Task: estimate the TPSS result for Cd4Hg2S3TeSe2 (Cm) (-3.6% biaxial strain in the (001) plane).
Answer: theoretical energy band gap 0.0 eV

Q: What does AM05 give for MnHfF6 (Fm-3m)?
A: The theoretical energy band gap is 2.7 eV.

Task: estimate the OFR2 result for Nb3Co2Cu (P-3m1).
Answer: theoretical energy band gap 0.0 eV

Q: What does HISS give for silver hydride (AgH) (P63/mmc)?
A: The theoretical energy band gap is 0.0 eV.

Q: What does DFT (r2SCAN) give for YCuZn5 (P4/mmm)?
A: The theoretical energy band gap is 0.0 eV.

Task: estimate the hybrid DFT (HSE06) result for CdHgZn2S4 (Cm).
Answer: theoretical energy band gap 2.0 eV

Q: What does DFT (LDA) give for GaInAl2O6 (P-3m1)?
A: The theoretical energy band gap is 2.9 eV.

Experimentally, unstrained WS2 (3R, R3m) has an optical gap of 2.07 eV.
Task: estimate the HSE06+D3(BJ) result for 3R-WS2 (R3m) (+3.6% uniaxial strain along [11-20]).
Answer: theoretical energy band gap 1.4 eV

Task: estimate the HISS+SOC result for Au3B2 (R-3c).
Answer: theoretical energy band gap 0.0 eV

Task: estimate the HSE12s result for RbNaI2O6 (Pm).
Answer: theoretical energy band gap 4.2 eV

Q: What does r2SCAN+D4 give for RbAuSe2O8 (P-1)?
A: The theoretical energy band gap is 2.3 eV.

Task: estimate the hybrid DFT (HSE06) result for Au2CuPd2Sn (R3m).
Answer: theoretical energy band gap 0.0 eV

Q: What does DFT (LDA) give for ordered Ge0.5Si2.5C (Pmm2)?
A: The theoretical energy band gap is 0.0 eV.

Task: estimate the DFT (r2SCAN) result for Pb4SSe2Te (P2/m) (-1.6% biaxial strain in the (001) plane).
Answer: theoretical energy band gap 0.3 eV

Q: What does hybrid DFT (HSE06) give for Al4PAs2Sb (Pmm2)?
A: The theoretical energy band gap is 1.4 eV.

Experimentally, LiInO2 (tetragonal, I41/amd) has a band gap of 4.0 eV (powder, UV-vis diffuse reflectance).
Task: estimate the hybrid DFT (HSE06) result for lithium indium oxide (LiInO2) (R-3m).
Answer: theoretical energy band gap 3.9 eV

Q: What does hybrid DFT (HSE06) give for RbTlInNbTe4 (I222) (on the lattice of CsTlInNbTe4)?
A: The theoretical energy band gap is 1.7 eV.

Task: estimate the hybrid DFT (HSE06) result for Mg2LaHgP3 (P63/mmc) (+2.4% uniaxial strain along [11-20]).
Answer: theoretical energy band gap 0.4 eV

Task: estimate the hybrid DFT (HSE06) result for RbAuS2O8 (P-1).
Answer: theoretical energy band gap 3.6 eV

Q: What does optB86b-vdW give for SrMg2Sn2 (I4/mmm)?
A: The theoretical energy band gap is 0.0 eV.

Task: estimate the DD-PBE0 result for RbBiSTe (R3m) (on the lattice of CsBiSTe).
Answer: theoretical energy band gap 2.0 eV

Q: What does HSE06+D3 give for Hf2SnS6 (P-3m1) (at 0.5 GPa)?
A: The theoretical energy band gap is 1.9 eV.

Task: estimate the M11 result for In2BP3 (I-4m2).
Answer: theoretical energy band gap 5.4 eV

Q: What does r2SCAN+rVV10 give for Hf4S3Se3Te2 (P3m1)?
A: The theoretical energy band gap is 0.0 eV.

Q: What does hybrid DFT (HSE06) give for Bi2O2S (Pnnm) (-0.5% uniaxial strain along [001])?
A: The theoretical energy band gap is 1.6 eV.

Q: What does DFT (r2SCAN) give for Mg2Cd3S4Se (R3m) (+0.75% biaxial strain in the (10-10) plane)?
A: The theoretical energy band gap is 1.6 eV.

Q: What does hybrid DFT (HSE06) give for Ba2CuIn (Fm-3m)?
A: The theoretical energy band gap is 0.0 eV.

Task: estimate the WC+SOC result for ordered Cs0.5K0.5Br (Fm-3m).
Answer: theoretical energy band gap 3.9 eV

Q: What does HISS give for ZrNb2Te6 (P-31m) (on the lattice of ZrTi2Te6)?
A: The theoretical energy band gap is 0.0 eV.

Q: What does DFT (r2SCAN) give for LaYPt2 (Amm2) (-0.8% biaxial strain in the (001) plane)?
A: The theoretical energy band gap is 0.0 eV.

Q: What does hybrid DFT (HSE06) give for PdAlTe4 (P-1)?
A: The theoretical energy band gap is 0.0 eV.

Task: estimate the SG4 result for Rb2CuBi (Cmcm).
Answer: theoretical energy band gap 0.7 eV